First-principles data

## Mg₆CoSn₂ (P-62m, hexagonal)
r2SCAN results
lattice constant a: 8.087 Å
lattice constant c: 3.271 Å

## Pb₄S₂SeTe (Pmm2, orthorhombic), bismuth atom occupying a tellurium lattice site, on 1 of 4 sublattice sites
r2SCAN results
lattice constant a: 4.361 Å
lattice constant b: 6.135 Å
lattice constant c: 8.897 Å
mean distance from the doped site to its 6 nearest neighbours: 3.173 Å
change in volume per atom: 0.127 %

## In₃GaSe₂S₂ (P3m1, trigonal), arsenic atom occupying a sulfur lattice site (site 4 of 4), on 1 of 12 sublattice sites
r2SCAN+D3(BJ) results
lattice constant a: 3.896 Å
lattice constant c: 32.66 Å
mean distance from the doped site to its 3 nearest neighbours: 2.561 Å
change in volume per atom: 0.447 %

## B1 PuS
PBEsol results
lattice constant a: 5.503 Å
density: 11.01 g/cm³
mean distance to the nearest neighbour: 2.751 Å
mean distance from S to its 6 nearest neighbours: 2.751 Å
observed: a = 5.536 Å (300 K), density = 10.6 g/cm³ (NaCl type, from X-ray cell)

## Pt₅Cu₆Zn (Immm, orthorhombic)
r2SCAN results
lattice constant a: 3.834 Å
lattice constant b: 7.267 Å
lattice constant c: 11.47 Å

## ZrVRh₆ (P4/mmm, tetragonal), molybdenum atom occupying a vanadium lattice site, on 1 of 4 sublattice sites
r2SCAN results
lattice constant a: 3.855 Å
lattice constant c: 7.740 Å
mean distance from the doped site to its 12 nearest neighbours: 2.688 Å
change in volume per atom: 0.517 %

## gamma-MoC (P-6m2, hexagonal), sodium atom occupying a molybdenum lattice site, on 1 of 18 sublattice sites
r2SCAN results
lattice constant a: 2.928 Å
lattice constant c: 2.811 Å
mean distance from the doped site to its 6 nearest neighbours: 2.341 Å
change in volume per atom: 0.912 %

## Al₇P₅As₂ (R3m, rhombohedral)
r2SCAN results
lattice constant a: 3.914 Å
lattice constant c: 67.12 Å